crystal  symmetry  measured  method  net moment [μB per atom]
L10 NiFe  P4/mmm  Fe0.5Ni0.5 (alloy, Fm-3m): saturation moment per atom 1.65 μB (magnetisation)  PBEsol  1.58